Computed values

Ba2LiAuIn4 [Amm2] was studied in r²SCAN, where its cell volume per atom equals 29.2 Å³ per atom.
In3S4 [Cmmm] (ε_[010] = -3%, uniaxial) was studied in BEEF-vdW, where its cell volume per atom equals 23.5 Å³ per atom. Experiment gives unstrained In3S4 (Fd-3m) a volume of 22.02 Å³/atom (diffraction).
Within PET-MAD-S 1.6 (machine-learned potential), CsCu2P [I41/amd] is found to have a cell volume per atom of 29.6 Å³ per atom.
Ba2SrIn3Si3H3 [R3] was studied in HSE, where its cell volume per atom equals 22.7 Å³ per atom.